DFT results

hexagonal Cd₃InPAs₂ (space group P-6m2, no. 187) was studied in RPBE, where its V/N equals 27.2 Å3/atom.

Within revPBE, monoclinic Sr₂PdZnSi₆ (space group Cm, no. 8) (under 5 GPa pressure) is found to have a V/N of 18.5 Å3/atom.

Within SevenNet-0 (machine-learned potential), IrSb3 (space group Im-3) (-0.8% uniaxial strain along [111]) is found to have a V/N of 25.9 Å3/atom. Experimentally, unstrained IrSb3 (Im-3) has a volume of 24.76 Å³/atom (diffraction).

TiNbRu2 (space group P4/mmm) (-2.25% uniaxial strain along [110]) was studied in DFT-PBEsol, where its V/N equals 14.6 Å3/atom.

Within PBEsol+U, ZrTi3O8 (space group C222) (+1.5% uniaxial strain along [010]) is found to have a V/N of 12.2 Å3/atom.

MnP-type CrP was studied in DFT (LDA), where its V/N equals 11.5 Å3/atom. As measured, it has a volume of 12.47 Å³/atom (diffraction).

fluorite-type HgF₂ (under 10 GPa pressure) was studied in DFT-PBEsol, where its V/N equals 13.1 Å3/atom. Experiment gives HgF2 (Fm-3m) at ambient pressure a volume of 14.17 Å³/atom (diffraction).

Ga3AsSb2 (space group P3m1) (+1.2% uniaxial strain along [1-100]) was studied in DFT (LDA), where its V/N equals 26.1 Å3/atom.

Within DFT (LDA), hexagonal TiB₂ is found to have a V/N of 8.2 Å3/atom. In the lab, it shows a volume of 8.55 Å³/atom (diffraction).

Within DFT-PBEsol, rhombohedral CoIrNi₂Si₈ (space group R-3m, no. 166) (ε_[0001] = -1%, uniaxial) is found to have a V/N of 13.4 Å3/atom.

monoclinic Sc₂InN₃ (space group C2/m, no. 12) (biaxially strained by +0.8% in the (001) plane) was studied in PET-OMAD-S (machine-learned potential), where its V/N equals 11.7 Å3/atom.

Within DFT-PBE, orthorhombic ordered PbHf₀.₅Ti₀.₅S₃ (space group Pmm2, no. 25) (under 6 GPa pressure) is found to have a V/N of 22.4 Å3/atom.

NaBaZrBiO6 (space group F-43m) (+1% biaxial strain in the (001) plane) was studied in DFT-PBEsol, where its V/N equals 14.6 Å3/atom.

Mn2Co3Ni3 (space group Pmm2) was studied in PET-OMat-S (machine-learned potential), where its V/N equals 11.1 Å3/atom.

wurtzite SnC was studied in DFT-PBE, where its V/N equals 16.4 Å3/atom.

Within DFT (LDA), tetragonal Cu₂S (space group P4₃2₁2, no. 96) is found to have a V/N of 13.8 Å3/atom. In the lab, Cu2S (P43212) shows a volume of 15.02 Å³/atom (diffraction).

Within MACE-MPA-0 (machine-learned potential), tetragonal TiCo₂Ni (space group P4/mmm, no. 123) (biaxially strained by +1.6% in the (100) plane) is found to have a V/N of 11.9 Å3/atom.

TiN was studied in DFT-r2SCAN, where its V/N equals 9.5 Å3/atom. As measured, it has a volume of 9.51 Å³/atom (diffraction).

Within DFT (LDA), trigonal In₂GaAsSb₂ (space group P3m1, no. 156) (under 4.5 GPa pressure) is found to have a V/N of 27.7 Å3/atom.

Within PET-OMAD-S+D3(BJ) (machine-learned potential), monoclinic ordered MoS₀.₇₅Se₁.₂₅ (space group Pm, no. 6) is found to have a V/N of 17.9 Å3/atom.

Within DFT-PBE, Cs2TlAuBr6 (space group Fm-3m) is found to have a V/N of 36.5 Å3/atom.

Within DFT-PBEsol, wurtzite InN (space group P63mc) (+1.5% biaxial strain in the (0001) plane) is found to have a V/N of 15.8 Å3/atom. Measurements on unstrained InN (P63mc) find a volume of 15.39 Å³/atom (diffraction).

tetragonal CaHfO₂S (space group P4/mmm, no. 123) (under 9 GPa pressure) was studied in DFT-PBE, where its V/N equals 16.0 Å3/atom.

monoclinic PtNiGeSi (space group P2₁/m, no. 11) (biaxially strained by -1.5% in the (100) plane) was studied in PET-OMAD-S (machine-learned potential), where its V/N equals 13.9 Å3/atom.